Simulation summary

Task: estimate the PBEsol result for Zr2PdLi3Al2 (space group #156) (in the Zr2PdCu3Al2 lattice).
Answer: density of states within about 0.2 eV of the Fermi energy 0.652 states/eV per atom

Q: What does GW (G₀W₀@HSE06) give for chalcopyrite CuBSe2?
A: The theoretical direct gap Eg,dir is 2.395 eV and the median energy of optical transitions is 5.864 eV.

Q: What does PBEsol give for CaLaGeSn (space group #38)?
A: The density of states within about 0.2 eV of the Fermi energy is 0.661 states/eV per atom, the average Fermi velocity is 3.102 10⁵ m/s, the Hill shear modulus is 32.91 GPa, the Young's modulus (Voigt–Reuss–Hill average) is 82.67 GPa, the Poisson's ratio (Hill) is 0.256 and the longitudinal sound velocity vl (polycrystalline) is 4.249 km/s.

Q: What does PBEsol give for GaAl2B2Sb5 (space group #160) (pressurized to 4 GPa)?
A: The cell volume per atom is 23.1 Å³ per atom.

Task: estimate the LDA result for ZrSnS2Se2 (space group #156) (under biaxial strain of +2.4% in the (0001) plane, other dimensions fixed).
Answer: conduction-band effective mass 0.44 m₀

Task: estimate the HISS result for PbGeSi (space group #164).
Answer: cell volume per atom 26.2 Å³ per atom

Q: What does SevenNet-0+D3(BJ) (machine-learned potential) give for C9Cl5N (space group #2)?
A: The cell volume per atom is 18.2 Å³ per atom.

Q: What does SevenNet-l3i5+D3(BJ) (machine-learned potential) give for 3R-CuInO2 (-1.5% axial strain along [1-100] at fixed cross-section) (remark: without LO-TO splitting)?
A: The highest phonon wavenumber at q = 0 (without LO–TO splitting) is 647 cm⁻¹.
In the lab, unstrained CuInO2 (3-layer polytype, R-3m) shows a highest zone-centre phonon of 678 cm⁻¹ (powder, Raman).

Q: What does HSE06 give for Pd4NiCuSn2 (space group Pmmm) (+1.5% shear strain between [010] and [001])?
A: The theoretical band gap Eg is 0.00 eV.

Task: estimate the HSE06 result for β-SnSe (biaxial ε∥ = -1.5%, (001) plane).
Answer: theoretical direct gap Eg,dir 0.677 eV and direction-averaged hole mass mh (harmonic mean) 0.094 m₀
Experiment gives unstrained SnSe (orthorhombic, Pnma) a smallest direct gap of 1.2 eV (300 K) and a hole mass of 0.15 m_e (density-of-states).

Q: What does PBEsol give for VAs (space group #109)?
A: The cell volume per atom is 14.6 Å³ per atom.

Task: estimate the PET-OMAD-S (machine-learned potential) result for Ba2Zn2Pb (space group C2/c).
Answer: Hill shear modulus 12.74 GPa, Young's modulus (Voigt–Reuss–Hill average) 33.10 GPa, Poisson's ratio (Hill) 0.300, longitudinal sound velocity vl (polycrystalline) 2.572 km/s, polycrystalline transverse sound velocity 1.375 km/s and ΘD (elastic) 146.8 K